At the HSE06+D3(BJ) level, alpha-arsenic selenide shows a theoretical lowest direct band-gap energy E_dir of 2.336 eV. Experimentally, As2Se3 (phase not stated) has a smallest direct gap of 2.2 eV (single crystal, optical absorption and photoconduction).
According to r2SCAN meta-GGA, hexagonal diamond silicon ((0001) biaxial strain, ε = -1.5%) has a theoretical lowest direct band-gap energy E_dir of 1.658 eV. Experiment gives unstrained Si (Fd-3m) a smallest direct gap of 3.4 eV (298 K, at Γ).
According to r2SCAN meta-GGA, aluminum antimonide (P = 3 GPa) has a theoretical lowest direct band-gap energy E_dir of 2.420 eV. When AlSb (F-43m) at ambient pressure is measured, the smallest direct gap is 2.3 eV.
At the AK13 level, Cd6Te5Se (Cm) (+2.25% biaxial strain in (010), no Poisson relaxation) shows a theoretical lowest direct band-gap energy E_dir of 1.534 eV.
According to EV93, InAl2NP2 (Imm2) ((001) biaxial strain, ε = -1.5%) has a theoretical lowest direct band-gap energy E_dir of 1.343 eV.
At the evGW0@PBEsol level, Na2YBiO4 (P2/m) (P = 5 GPa) shows a theoretical lowest direct band-gap energy E_dir of 3.776 eV.
According to RS-DDH, copper zinc silicon sulfide (Pmn2_1) (under uniaxial strain of +0.75% in the [001] direction) has a theoretical lowest direct band-gap energy E_dir of 2.659 eV. As measured, unstrained Cu2ZnSiS4 (wurtz-stannite, Pmn21) has a smallest direct gap of 3.32 eV (300 K).
According to r2SCAN meta-GGA, Ag3VS3Se (R3m) has a theoretical lowest direct band-gap energy E_dir of 1.027 eV.
At the PBEsol+D3(BJ) level, ordered Ga0.75Al0.25N (I-42m) ((001) biaxial strain, ε = +1.2%) shows a theoretical lowest direct band-gap energy E_dir of 2.171 eV. In experiments on Ga0.75Al0.25N (alloy, P63mc), the band gap is 3.95 eV (film, 106 nm, 300 K, spectroscopic ellipsometry).
At the LMBJ level, wurtzite-derived Zn2PN3 (under uniaxial strain of +2% in the [100] direction) shows a theoretical lowest direct band-gap energy E_dir of 4.549 eV.
According to LC-ωPBE, ordered In0.8Al0.2As (I-4m2) has a theoretical lowest direct band-gap energy E_dir of 4.994 eV.
At the rSCAN level, kesterite CuAgZnSnS4 shows a theoretical lowest direct band-gap energy E_dir of 0.323 eV. In experiments on CuAgZnSnS4 (I-4), the band gap is 1.57 eV (film, reflectance).
According to r2SCAN+D3(BJ), zirconium trisulfide (P2_1/m) has a theoretical lowest direct band-gap energy E_dir of 1.555 eV. Experimentally, ZrS3 (P21/m) has a smallest direct gap of 2.57 eV (ZrSe3 type, single crystal, E perpendicular to b, optical absorption).
According to BLYP, Ba2ZnF6 (P-3m1) has a theoretical lowest direct band-gap energy E_dir of 6.045 eV.
According to optB88-vdW, 8H-silicon carbide (P6_3mc) (P = 4 GPa) has a theoretical lowest direct band-gap energy E_dir of 3.023 eV. As measured, SiC (3C, F-43m) at ambient pressure has a smallest direct gap of 5.8 eV (X5v-X1c critical point transition, assigned with band calculation, reflectivity).
According to GLLB-SC, cubic antiperovskite Ca3NSb has a theoretical lowest direct band-gap energy E_dir of 1.625 eV.
At the HSE06 hybrid DFT level, Na2YCuI5Br (P1) shows a theoretical lowest direct band-gap energy E_dir of 3.998 eV.
At the HISS level, tungsten thiotetrachloride (P-1) (P = 0.5 GPa) shows a theoretical lowest direct band-gap energy E_dir of 3.171 eV.
At the HSE06 hybrid DFT level, theta-aluminum oxide (under uniaxial strain of -1% in the [010] direction) shows a theoretical lowest direct band-gap energy E_dir of 6.948 eV. When unstrained Al2O3 (α, R-3c) is measured, the band gap is 8.8 eV (direct).
According to HSE06 hybrid DFT, Ba2OTe (P4/nmm) (+1.5% shear, axes [001] and [100]) has a theoretical lowest direct band-gap energy E_dir of 2.645 eV. When Ba2OTe (P4/nmm) is measured, the optical gap is 2.93 eV (for light polarised perpendicular to c, at an unstated temperature, by optical absorption, on a thin flake of a single crystal).
At the HSE06+D3(BJ) level, InAl3Se4 (P63mc) shows a theoretical lowest direct band-gap energy E_dir of 2.472 eV.
According to HSE06 hybrid DFT, Ca6SnO8 (Fm-3m) (constrained to the Cd6SnO8 lattice) has a theoretical lowest direct band-gap energy E_dir of 5.132 eV.
At the r2SCAN+D3(BJ)-ATM level, Sc2ZnGeO6 (R3) shows a theoretical lowest direct band-gap energy E_dir of 4.182 eV.
According to HSE06+D3(BJ), La2InSbTe6 (Cm) has a theoretical lowest direct band-gap energy E_dir of 1.219 eV and a directional harmonic mean hole mass ⟨1/m_h*⟩⁻¹ of 0.473 mₑ.